| compound | symmetry | system | functional | remark | result | expt. |
|---|---|---|---|---|---|---|
| hcp Co | P63/mmc, no. 194 | -4.5% biaxial strain in the (0001) plane, other dimensions held | MEAM (force field) | - | lowest optical phonon at the zone centre (negative if imaginary) 160.9 cm⁻¹ | - |
| Al3B5N8 | P3m1, no. 156 | at 1 GPa | PBE+D3(BJ) | - | volume 9.5 Å³ per atom | - |
| AlGaIn2O6 | Cm, no. 8 | -3.6% biaxial strain in the (100) plane, other dimensions held | mBJ | - | mean electron mass 0.37 electron masses | - |
| CdHgSSe | P3m1 | -1% biaxial strain in the (0001) plane | optB88-vdW | - | energy relative to the unstrained cell 1.373 meV/atom; mean in-plane stress, positive in tension -0.771 GPa | - |
| AlGaIn2S5O | Cm, no. 8 | -2.4% uniaxial strain along [010] | DFT (r2SCAN) | - | volume 19.0 Å³ per atom | - |
| GaB3N2P2 | Imm2, no. 44 | +1.6% biaxial strain in the (010) plane | PBE0 | - | calculated band gap 2.85 eV | - |
| Ni3Pd | Pmmm, no. 47 | - | SCAN | - | net moment 0.67 μB per atom | Ni0.75Pd0.25 (alloy, Fm-3m): saturation moment per atom = 0.59 μB |
| NbSiC2 | P63mc, no. 186 | - | PET-OMAD-S (machine-learned potential) | without LO-TO splitting | top optical phonon 717 cm⁻¹ | - |
| HgZnAsBr | R3m | - | MACE-MPA-0 (machine-learned potential) | - | lowest optical phonon at the zone centre (negative if imaginary) -44.98 cm⁻¹ | - |
| Hf2Si2PI | P4mm, no. 99 | - | PET-OMat-S (machine-learned potential) | - | shear modulus (Hill average) 51.30 GPa; Young's modulus (Hill average) 126.8 GPa; elastic constant C11 191.2 GPa; elastic constant C12 50.73 GPa; elastic constant C13 55.81 GPa; elastic constant C33 78.74 GPa | - |
| AlInMn4B4 | Cmmm, no. 65 | +1.5% shear strain between [001] and [100] | DFT (PBEsol) | - | net moment 0.10 μB per atom | - |
| 2H-CuGaO2 | P63/mmc | - | DFT (PBE) | - | lattice constant a 3.022 Å; lattice constant c 11.57 Å; density 6.001 g/cm³; mean distance to the nearest neighbour 1.910 Å; shortest distance from Ga to its first shell of neighbours 2.020 Å; longest distance from Ga to its first shell of neighbours 2.020 Å | CuGaO2 (R-3m): density = 6.034 g/cm³ (X-ray) |
| Zn4CdSe5 | I-4m2, no. 119 | +2.4% biaxial strain in the (001) plane | HSEsol | - | calculated smallest direct gap 1.730 eV | Cd0.2Zn0.8Se (alloy, zincblende, F-43m): band gap = 2.37 eV (film, 300 K, spectroscopic ellipsometry) |
| RuNiSi4 | R-3m | at 4 GPa | DFT (PBEsol) | - | volume 13.6 Å³ per atom | - |
| Fe | I4/mmm, no. 139 | -1% biaxial strain in the (100) plane | DFT (PBE) | - | net moment 0.00 μB per atom | Fe (bct, I4/mmm): saturation moment per atom = 2.2 μB (40 K, 0.8 nm film on MgO(001), Au capped, polarised neutron reflection) |
| MoWSe4 | P-6m2, no. 187 | - | optB88-vdW | - | bulk modulus 48 GPa | - |
| AlGaIn2Sb4 | Pmm2, no. 25 | +1.5% uniaxial strain along [010] | DFT (r2SCAN) | - | calculated smallest direct gap 0.367 eV | - |
| HfZr2N3 | P-6m2 | - | WC | - | density of states within about 0.4 eV of the Fermi level 0.256 states/eV per atom | - |
| Co2Cu2AsSb | P4mm, no. 99 | +0.75% uniaxial strain along [110] | SevenNet-l3i5 (machine-learned potential) | - | volume 14.4 Å³ per atom | - |
| FeTiH2 | Cmmm, no. 65 | -1.6% biaxial strain in the (001) plane | DFT (PBE) | - | lattice constant a 6.035 Å; lattice constant b 6.915 Å; lattice constant c 2.813 Å; density 5.984 g/cm³; mean distance to the nearest neighbour 1.819 Å; shortest distance from H to its first shell of neighbours 1.749 Å | unstrained FeTiH2 (phase not stated): density = 5.47 g/cm³ |
| BiAg2SrP | I4mm, no. 107 | - | DFT-LDA | doubtful: it includes the strain energy of another functional's geometry | energy of formation -0.35 eV per atom | - |
| Cu6AgCo | P4/mmm, no. 123 | -3% biaxial strain in the (001) plane | DFT (PBE) | - | calculated band gap 0.00 eV | - |
| SrPbSn2O6 | Pmm2 | - | DFT (PBE) | - | density 7.438 g/cm³; mean distance to the nearest neighbour 2.171 Å; lattice constant a 4.114 Å; lattice constant b 8.242 Å; lattice constant c 4.136 Å; mean distance from the Sn site to its 6 nearest neighbours 2.068 Å | - |
| V2LiO4 | Fd-3m, no. 227 | -0.75% biaxial strain in the (001) plane | DFT (r2SCAN) | - | density 4.165 g/cm³; mean distance to the nearest neighbour 1.932 Å; shortest distance from Li to its first shell of neighbours 1.917 Å; longest distance from Li to its first shell of neighbours 1.917 Å; strain normal to the (001) plane 0.738 % | - |
| 1T-TiS2 | P-3m1, no. 164 | - | r2SCAN+rVV10 | doubtful | lowest optical phonon at the zone centre (negative if imaginary) 131.7 cm⁻¹ | - |
| MgZnO2 | P3m1 | -0.75% uniaxial strain along [0001] | DFT (PBEsol) | - | mean electron mass 0.26 electron masses | - |
| beta-GaS | - | - | PBE+D4 | - | volume 21.2 Å³ per atom | volume = 21.57 Å³/atom (diffraction) |
| Ti3SrBa2O9 | Pmm2, no. 25 | -0.5% uniaxial strain along [100] | SevenNet-l3i5+D3(BJ) (machine-learned potential) | - | volume 12.7 Å³ per atom | - |
| Bi2MnTe4 | - | two-dimensional (2D) nanosheet, +1% biaxial strain in its plane | RPBE | - | largest spin moment on one atom 4.152 μB | - |
| B2 IrAl | Pm-3m | at 8 GPa | DFT (PBE) | - | volume 13.3 Å³ per atom | - |
| Ta2NbN3 | Imm2 | Imm2 order with 50% unlike pairs | PET-OMAD-S (machine-learned potential) | - | bulk modulus 310 GPa | - |
| CuLiB2C2 | P-3m1, no. 164 | - | DFT (PBE) | doubtful: it includes the strain energy of another functional's geometry | energy of formation -0.07 eV per atom | - |